At the r²SCAN level, Cu substituting for Ni (9-fold site) in YNiAl (space group P31m) (1 in 9) shows a ΔE$_{sub}$ of 0.31 eV.

At the r²SCAN level, a sheet of W2MoS5Se (remark: doubtful) shows an E$_{vac}$ − E$_{CBM}$ of 4.25 eV.

At the WC level, a (010)-oriented monoclinic In$_{2}$GaAl$_{3}$P$_{3}$As$_{3}$ surface (space group Cm) (12.1 Å thick film) (remark: doubtful: it includes the strain energy of another functional's geometry) shows a surface formation energy of 0.80 J/m^2.

According to PBEsol, a (11-20)-oriented rhombohedral CdZnAsI surface (space group R3m) (8.9 Å thick film) has an E$_{vac}$ − E$_{CBM}$ of 3.90 eV.

According to LDA, a (0001)-oriented rhombohedral Fe$_{2}$S$_{3}$ surface (space group R-3c) (9.1 Å thick film) (remark: doubtful) has a work function Φ of 5.14 eV.

At the PBE level, a neutral missing Si atom (4-fold site) in gamma-Si$_{3}$N$_{4}$ (space group Fd-3m) (28-site supercell, μ_Si at the Si-rich limit) (remark: doubtful: the cell, or its vacuum, may be too small for this result) shows an E$_{f}$ of 9.22 eV.

At the r²SCAN level, the (001) surface of RuS2 (space group Pnnm) (9.0 Å film) shows a mean NN distance of 2.218 Å, a distance between the top and bottom atomic planes of the slab of 7.238 Å and a closest atom–atom distance of 2.148 Å.

In the lab, Cu (Fm-3m) shows a volume of 11.79 Å³/atom (293 K, diffraction). According to PBE, fcc Cu has a volume of 11.9 Å^3/atom.

At the rSCAN level, rhombohedral GeTiO$_{3}$ (space group R-3) (remark: doubtful: it includes the strain energy of another functional's geometry) shows a formation energy from the elements of -2.50 eV per atom.

At the PBE level, orthorhombic CoNi$_{2}$Cu$_{3}$ (space group Pmmm) shows a density of states within about 0.2 eV of the Fermi energy of 0.798 states/eV per atom, a spin polarization around the Fermi energy of -56.17 % and a maximum local spin moment of 1.829 μB.

According to HSE06@PBE, a (010)-oriented monoclinic CdZn$_{2}$SSe$_{2}$ surface (space group Cm) (6.1 Å thick film) has a theoretical smallest valence-to-conduction band gap at the same k-point of 2.739 eV.

At the PBE+D3(BJ) level, a neutral Ge-on-S antisite in a sheet of GeS2 (36-atom cell) (remark: doubtful) shows an E$_{vac}$ − E$_{CBM}$ of 4.42 eV.

At the rev-vdW-DF2 level, a sheet of SnGeSe2 (space group Pmc21) (1 layer) (remark: doubtful) shows a cleavage energy of 0.51 J/m^2.

At the r²SCAN level, neutral Cu at an interstitial site in rhombohedral Mg$_{2}$TiGeO$_{6}$ (space group R3) (40-site supercell, all Δμ = 0 relative to the elemental phases) shows an E$_{f}$ of 4.42 eV.

According to PBE, monoclinic ordered Sc$_{0.8}$Al$_{0.2}$N (space group C2/m) (remark: doubtful: the gap is so narrow that the bands may be inverted) has a reciprocal of the direction-averaged inverse hole effective mass of 0.388 m0.

According to rSCAN, a Sb-on-Te substitution (next to 3 Re) in trigonal ReMoS$_{2}$Te$_{2}$ (space group P3m1) (1 in every 8 substituted) (remark: doubtful: it includes the strain energy of another functional's geometry) has a ΔE$_{sub}$ of -0.39 eV.

As measured, InP (F-43m) has an ionisation energy of 5.75 eV. At the r²SCAN level, a (11-20)-oriented wurtzite InP surface (space group P6$_{3}$mc) (4.1 Å thick film) shows a valence band maximum below the vacuum level of 5.79 eV.

At the PBE+D3(BJ) level, rhombohedral TiZrNTe$_{2}$ (space group R3m) shows a density of states within about 0.2 eV of the Fermi energy of 0.402 states/eV per atom.

According to PBE, Ga at a substitutional site (site 2 of 2) in R8 Ge (1 in every 32 substituted) has a ΔE$_{sub}$ of 0.08 eV.

At the optB88-vdW level, a (010)-oriented monoclinic GaAl$_{2}$P$_{3}$ surface (space group Cc) (5.8 Å thick film) shows an E$_{vac}$ − E$_{CBM}$ of 5.08 eV.

At the rev-vdW-DF2 level, neutral W on the Se site (next to 3 Mo) in trigonal ordered W$_{0.5}$Mo$_{0.5}$SeTe (space group P3m1) (24-site supercell, all Δμ = 0 relative to the elemental phases) shows an E$_{f}$ of 5.22 eV.

At the PBE level, a Zn-on-Li substitution (site 2 of 2) in m-Li$_{2}$ZrO$_{3}$ (1 in every 12 substituted) shows an a of 5.383 Å, a lattice parameter b of 9.154 Å, a c-axis length of 5.406 Å, a mean dopant–neighbour distance over the 6 closest atoms of 2.194 Å and a relative change in mean atomic volume of -0.043 %.

At the LDA level, trigonal ordered Sc$_{0.25}$In$_{0.25}$Al$_{0.5}$N (space group P3m1) shows a theoretical energy gap of 1.59 eV.

At the PBE+D3 level, a neutral missing Zn atom (site 4 of 4) in trigonal ordered ZnS$_{0.75}$Se$_{0.25}$ (space group P3m1) (32-site supercell, all Δμ = 0 relative to the elemental phases) (remark: doubtful: it includes the strain energy of another functional's geometry) shows an E$_{f}$ of 3.75 eV.

According to vdW-DF-cx, a neutral missing Nb atom in trigonal NbGe$_{2}$ (space group P3$_{2}$12) (27-site supercell, μ_Nb at the Nb-rich limit) (remark: doubtful: it includes the strain energy of another functional's geometry) has an E$_{f}$ of 2.74 eV.

At the PBEsol level, a (100)-oriented monoclinic VMoGe$_{4}$ surface (space group P2$_{1}$/m) (6.3 Å thick film) shows a mean NN distance of 2.536 Å, a distance between the top and bottom atomic planes of the slab of 5.364 Å and a closest atom–atom distance of 2.493 Å.

At the PBEsol level, a (11-20)-oriented norsethite BaMgC$_{2}$O$_{6}$ surface (space group R-3m) (7.5 Å thick film) shows a valence band maximum below the vacuum level of 6.51 eV.

At the PBE level, a neutral missing O atom (site 3 of 3) in orthorhombic ordered Ge$_{0.75}$Si$_{0.25}$O$_{2}$ (space group Immm) (36-site supercell, all Δμ = 0 relative to the elemental phases) shows an E$_{f}$ of 4.28 eV.

At the rigid-ion Morse (force field) level, orthorhombic ZnTiO$_{3}$ (space group Pna2$_{1}$) (remark: doubtful) shows a lowest optical phonon frequency at Γ (imaginary shown as negative) of 58.85 1/cm.

According to PET-OMat-S+D3(BJ) (machine-learned potential), a two-dimensional crystal of trigonal ordered InSe$_{0.5}$S$_{0.5}$ (space group P-3m1) (1-layer slab) has a formation energy from the elements of -0.48 eV per atom.

At the PBE level, CsCrS2 (space group R-3m) shows a magnetic moment per atom of 0.75 μB per atom.

According to TPSS, an Al-on-Si substitution (site 2 of 5) in monoclinic Si$_{5}$C$_{3}$Ge$_{2}$ (space group Cm) (1 in every 15 substituted) has a density of states within about 0.4 eV of the Fermi energy of 0.179 states/eV per atom.